Compound  Space group  System  Functional  Remark  Result  lab value
Ni3Se2  Cmcm  with the lattice vectors of Ni3Te2  DFT (r2SCAN)  -  density of states within about 0.2 eV of the Fermi level 1.046 states/eV per atom  -
MgHfPtZn  P42/mmc  +1.2% biaxial strain in the (001) plane  hybrid DFT (HSE06)  -  computed band gap 0.00 eV  -
V2WS4Te2  P3m1  on the lattice of Ta2WS4Te2  rev-vdW-DF2  -  density of states within about 0.2 eV of the Fermi level 0.608 states/eV per atom; spin polarisation near the Fermi level -46.46 %; largest spin moment on one atom 0.828 μB  -
Y3Au2Cd3  P-62m  -  hybrid DFT (HSE06)  -  computed band gap 0.00 eV  -
Rb2PdSSe  Cm  -  DFT (r2SCAN)  -  volume 28.1 Å³/atom  -
CoAsO4  C2/m  -  DFT (PBEsol)  doubtful: it includes the strain energy of another functional's geometry  formation energy -1.14 eV/atom  -
WSn3Se8  P3m1  -  hybrid DFT (HSE06)  doubtful: the average over energy may be far from the value at the Fermi level itself, and can even change the other way  density of states within about 0.4 eV of the Fermi level 0.130 states/eV per atom  -
TiVNi8  Pmmm  -  SevenNet-l3i5 (machine-learned potential)  -  volume 11.4 Å³/atom  -
CuAgB2Se4  I-4  +1.5% (001) biaxial strain, out-of-plane dimension fixed  ωB97X  -  computed smallest direct gap 7.071 eV  -
Mn3AlTe6  Pm  at 3 GPa  DFT (PBEsol)  doubtful  spin polarisation near the Fermi level -10.08 %  -
Cu9Zn2Ge  P4/mmm  -  r2SCAN+SOC  -  computed band gap 0.00 eV  -
MoPt2S6  C2/m  with the lattice vectors of MoPt2Se6  rev-vdW-DF2  -  density of states within about 0.2 eV of the Fermi level 0.314 states/eV per atom; spin polarisation near the Fermi level 59.78 %; largest spin moment on one atom 1.503 μB  -
IrCo2GeSi2  Amm2  -  PET-OMat-S (machine-learned potential)  -  volume 12.4 Å³/atom  -
Ba6IrO  P-31m  -  SevenNet-l3i5 (machine-learned potential)  without LO-TO splitting  highest zone-center phonon frequency 211 cm-1  -
HfNi7  P-6m2  -  DFT (PBEsol)  -  volume 11.4 Å³/atom  -
Ag2CdSiSSe3  Cm  -  GAM  -  elastic Debye temperature 196.8 K  -
UNiGa  P-62m  -  PBEsol+SOC  -  net magnetic moment 0.52 μB/atom  saturation moment per atom = 0.433 μB (single crystal, along c)
HfZrAl  P6_3/mmc  -  DFT (r2SCAN)  -  formation energy -0.35 eV/atom  -
Sr4Rh2Au2CN  I4/mmm  -  MACE-MPA-0 (machine-learned potential)  -  volume 23.1 Å³/atom  -
SrTa2O6  P4/mmm  (001)-plane biaxial strain: +2%  PET-OMAD-S (machine-learned potential)  -  volume 14.1 Å³/atom  unstrained SrTa2O6 (Pnma): volume = 13.12 Å³/atom (diffraction)
CdBe2ZnS4  P3m1  -  hybrid DFT (HSE06)  -  volume 18.3 Å³/atom  -
Ti2NiLi5  I4/mmm  -  DFT (PBEsol)  -  computed band gap 0.00 eV  -
WPt6Sn  P4/mmm  -  DFT (PBEsol)  -  volume 15.6 Å³/atom  -
Yb4SiSe3  Pmmm  -  hybrid DFT (HSE06)  -  density of states within about 0.4 eV of the Fermi level 0.932 states/eV per atom  -